Simulation summary

Compound  Space group  System  Theory  Mean atomic volume [Å^3/atom]  lab value
tetragonal TaNbRu2  P4/mmm  biaxially strained by +0.8% in the (001) plane  optB88-vdW  16  -
ZrNBr  Pmmn  -  rVV10  22  volume = 21.37 Å³/atom (diffraction)
FeMn2CSn  P4/mmm  -  SevenNet-0 (machine-learned potential)  12  -
hexagonal HgZnTe2  P6_3mc  -  MACE-MPA-0 (machine-learned potential)  33  -
orthorhombic Al2SiO5  Cmcm  -  DFT (PBEsol)  9  Al2SiO5 (P-1): volume = 9.17 Å³/atom (298 K, diffraction)
rock salt TiN  Fm-3m  under uniaxial strain of -1% in the [001] direction  r2SCAN+D3(BJ)-ATM  9  unstrained TiN (Fm-3m): volume = 9.51 Å³/atom (diffraction)
Pb2SSe  P-4m2  -  LAK  40  -
Sc2InBN4  P3m1  -  DFT (PBE)  13  -
orthorhombic CdZn4SSe4  Imm2  -  DFT (PBEsol)  23  -
β-Mg3As2  P-3m1  -  DFT (PBE)  22  Mg3As2 (Pn-3m): volume = 22.70 Å³/atom (diffraction)
hexagonal ThV2H2  P6/mmm  -  DFT (r2SCAN)  13  -
trigonal BeZn3S4  P3m1  -  DFT (PBEsol)  18  -
YTaO4  Cmmm  -  LAK  14  YTaO4 (P2/c): volume = 12.21 Å³/atom (diffraction)
cubic In4AsP3  P-43m  -  SevenNet-0 (machine-learned potential)  27  -
NaMnF4  P21/c  -  DFT (PBE)  14  volume = 12.81 Å³/atom (diffraction)
tetragonal KLaNb2O6  P4/mmm  -  MACE-MPA-0 (machine-learned potential)  13  -